Computed values

GGA-PBEsol run on Mg3ZrPd4 (space group P4/mmm), neutral Pd-on-Mg antisite (8-fold site), 32-atom cell, from the pure elements finished: ΔEf = 0.93 eV
GGA-PBEsol run on NbPt6Ni2, (100) film, about 11 Å thick (on the ordered crystal's own axes), with Ir for the outermost Pt finished: average nearest-neighbor distance ⟨dNN⟩ = 2.585 Å, out-of-plane distance between the outermost atoms = 9.767 Å, separation between a replacement atom and the closest atom in the rest of the thin film = 2.434 Å
GGA-PBEsol run on NiCo2Ru2Si10, (110) film, ~9 Å thick, indexed on the ordered crystal's axes, outermost Co replaced by W finished: average nearest-neighbor distance ⟨dNN⟩ = 2.326 Å, out-of-plane distance between the outermost atoms = 8.834 Å, separation between a replacement atom and the closest atom in the rest of the thin film = 2.392 Å
PET-OMat-S (machine-learned potential) run on 1T-PtSe2 (space group P-3m1), Li substituting for Pt, 1 in 9 (remark: doubtful: it includes the strain energy of another functional's geometry) finished: ΔE_sub = 0.67 eV
r2SCAN meta-GGA run on TlCo2Se2 (space group No. 139), (101) surface, d_slab = 3.6 Å (remark: doubtful) finished: surface energy = 0.54 J/m²
SG4 run on GaAg2AuLa4 (space group No. 166), (10-10) surface, d_slab = 6.1 Å finished: workfunction = 2.87 eV
GGA-PBEsol run on Pt, (10-10) film, around 10 Å in thickness finished: a-axis length = 2.747 Å, b-axis length = 4.614 Å, average nearest-neighbor distance ⟨dNN⟩ = 2.685 Å, out-of-plane distance between the outermost atoms = 7.054 Å
r2SCAN meta-GGA run on Zn2MgP2 (space group No. 164), (11-20) surface, d_slab = 3.9 Å finished: CBM depth below vacuum = 3.39 eV
rMS-RPBEl run on wurtzite-stannite Cu2MgSiS4 finished: computed maximum gap around the Fermi energy = 2.200 eV, computed HOMO-LUMO gap = 2.200 eV; vs lab value: band gap = 3.2 eV (powder, UV/Vis/NIR diffuse reflectance)
GGA-PBEsol run on hcp Ru (space group P63/mmc), Fe substituting for Ru, 1 in 36 finished: density of states N(E) averaged over approximately EF ± 0.4 eV = 0.787 states/eV per atom, spin polarization near the Fermi level = 0.19 %, total spin magnetic moment of the cell = 0.886 μ_B, highest spin magnetic moment among all atomic sites = 1.185 μ_B
r²SCAN+D3(BJ)-ATM run on NbLi2O3 (space group No. 12), Cd(Li) center (site 3 of 3), 1/12 substitution (remark: doubtful: it includes the strain energy of another functional's geometry) finished: ΔE_sub = 4.20 eV
r²SCAN+rVV10 run on PtSnTiSe6 (space group No. 149) finished: directionally averaged hole effective mass (harmonic mean) = 0.590 m_0
HSE06 hybrid DFT run on NiSc, (110) film, approximately 9 Å thick, with Pt on the outermost Ni sites finished: density of states N(E) averaged over approximately EF ± 0.2 eV = 0.435 states/eV per atom
r2SCAN meta-GGA run on Ca4K4AsP3 (space group No. 107) (remark: doubtful) finished: directionally averaged hole effective mass (harmonic mean) = 1.469 m_0
HSE06 hybrid DFT run on SnInZn (space group No. 216), Li(Zn) center, 1/8 substitution finished: ΔE_sub = -0.70 eV
r²SCAN+SOC run on AlB3As4 (space group No. 160), (11-20) surface, d_slab = 3.5 Å finished: computed VBM–CBM gap = 1.76 eV
r2SCAN meta-GGA run on Sn2MnBa3O9 (space group No. 164), V(Sn)^{0} center, 30-atom supercell, referenced to the pure elements finished: ΔEf = 9.21 eV
optB88-vdW run on La8Si5As (space group I-4), neutral As-on-Si antisite (site 1 of 2), 28-atom cell finished: density of states N(E) averaged over approximately EF ± 0.4 eV = 0.713 states/eV per atom
HSEsol+SOC run on Ba3RaTe4 (space group Pm-3m) finished: directionally averaged hole effective mass (harmonic mean) = 0.327 m_0, polycrystalline shear modulus in the Voigt-Reuss-Hill approximation = 18.01 GPa, VRH Young's modulus = 45.56 GPa, highest phonon frequency at q = 0 for the cell used in the calculation = 101.9 cm⁻¹, formation energy referenced to the Fm-3m phases of RaTe and BaTe = 5.138 meV/atom, νH = 0.265
HSE06 hybrid DFT run on YB2C2 (space group No. 140), (101) surface, d_slab = 10.6 Å finished: computed VBM–CBM gap = 0.00 eV; vs lab value: bulk YB2C2 (phase not stated): band gap = 0 eV (a metal, no gap)
DFT-LDA run on IrHf4As (space group No. 124), (101) surface, d_slab = 4.2 Å finished: density of states N(E) averaged over approximately EF ± 0.2 eV = 1.044 states/eV per atom
DFT-LDA run on PdCaBN (space group No. 129), (100) surface, d_slab = 13.1 Å (remark: doubtful) finished: workfunction = 3.63 eV
HISS run on Pt2TaSi3 (space group No. 26), (110) surface, d_slab = 10.0 Å (remark: doubtful: it includes the strain energy of another functional's geometry) finished: surface energy = 2.07 J/m²
r2SCAN meta-GGA run on SnNaBr3, Cl(Br) center (next to 3 Na and 3 Sn) in a sheet, 1/12 substitution finished: VBM depth below vacuum = 6.55 eV